Calculated properties

crystal & space group & case & theory & remark & result & measured \\
\hline
MgW & Cmmm & (100) surface, 6.7 Å thick layer & PBE & - & electron work function 3.63 eV & - \\
Cs$_{3}$BiSbBr$_{9}$ & P3m1 & - & r2SCAN+D3(BJ)-ATM & - & formation energy -1.57 eV/atom & - \\
HfZrTiN3 & I4mm & neutral Ti vacancy, 30-atom cell, from the pure elements & MACE-MPA-0 (machine-learned potential) & - & formation energy 2.11 eV & - \\
Al2PAs & R3m & - & SevenNet-0 (machine-learned potential) & - & formation energy -0.57 eV/atom & - \\
ordered Mg$_{0.5}$Zn$_{0.5}$O & R3m & (11$\bar{2}$0) surface, 6.5 Å thick layer & rigid-ion Morse (force field) & - & surface energy γ 1.28 J m⁻² & - \\
cubic SnTe & - & V$_{\mathrm{Sn}}^{0}$, 32-site supercell & PBEsol & - & average nearest-neighbor outward relaxation at the defect site -0.001 Å; maximum host-atom displacement 0.038 Å & - \\
SnPbSTe & R3m & Cl$_{\mathrm{Te}}$, 25% Cl-doped & PBE & - & calculated HOMO-LUMO gap 0.000 eV & - \\
MnBi2Se2Te2 & R3m & sheet, 2 layers & PBE+D3(BJ) & - & nearest-neighbor distance averaged over all atoms 2.867 Å; thickness between the outermost atoms 23.53 Å; average interlayer spacing 13.09 Å & - \\
Pt2Si3 & P63/mmc & (0001) surface, 6.1 Å film & PBE & - & DOS within ~0.2 eV of E$_{F}$ 0.349 states/eV per atom & - \\
Ta$_{6}$NbC$_{7}$ & Immm & - & r2SCAN & - & lattice parameter a 3.154 Å; unit-cell parameter b 4.469 Å; lattice constant c 22.10 Å & - \\
C40 VSi$_{2}$ & - & (0001) surface, 6.4 Å thick layer & PBE & - & surface energy γ 2.08 J m⁻² & - \\
B2 RuAl & Pm-3m & - & PBE & - & volume 13.5 Å³/atom & volume 13.39 Å³/atom (diffraction) \\
WMoSe$_{2}$Te$_{2}$ & P$\bar{6}$m2 & Se$_{\mathrm{W}}^{0}$, 24-atom host supercell, chemical potentials taken from the elemental phases & LDA & doubtful: it includes the strain energy of another functional's geometry & formation energy 1.93 eV & - \\
Si$_{3}$C & P3m1 & - & Tersoff (force field) & - & volume 14.5 Å³/atom & - \\
RuPd2NiGe2 & P-4m2 & (001) surface, 12.8 Å film & LDA & doubtful: it includes the strain energy of another functional's geometry & surface energy γ 1.51 J m⁻² & - \\
D022 TiAl$_{3}$ & - & (100) surface, 7.7 Å thick layer & LDA & doubtful: it includes the strain energy of another functional's geometry & surface energy γ 2.09 J m⁻² & - \\